Calculated properties

Ti2HfPb3O9 (Pmm2)
functional: SevenNet-l3i5 (machine-learned potential)
incompressibility: 65 GPa

Ga4TeSeS2 (P3m1)
functional: PBE+D3(BJ)
incompressibility: 32 GPa

δ-yttrium(II) hydride
functional: GGA-PBEsol
incompressibility: 87 GPa
experiment: bulk modulus 85.34 GPa (polycrystal, resonant ultrasound spectroscopy)

V2Zr3CN4 (R-3m)
functional: PET-OMat-S (machine-learned potential)
incompressibility: 237 GPa